Computed values

ordered Ge1.5Si1.5N4 (space group C2, monoclinic), -3% (100) biaxial strain by PBEsol → calculated minimum direct band gap 3.060 eV
AlBAs2, sheet by HSE06 → calculated minimum direct band gap 2.205 eV
ordered Cd0.5Zn0.5Se (space group P3m1, trigonal), fixed CdZnS2 cell by HSE06@PBE → calculated minimum direct band gap 1.890 eV [observed: unstrained Cd0.5Zn0.5Se (alloy, F-43m): band gap 2.1 eV (experimental value quoted from Adachi's 2009 compilation)]
Hf3ZrO8 (space group P-42m), -2.25% biaxial strain in the (001) plane by HSE06@PBE → calculated minimum direct band gap 6.561 eV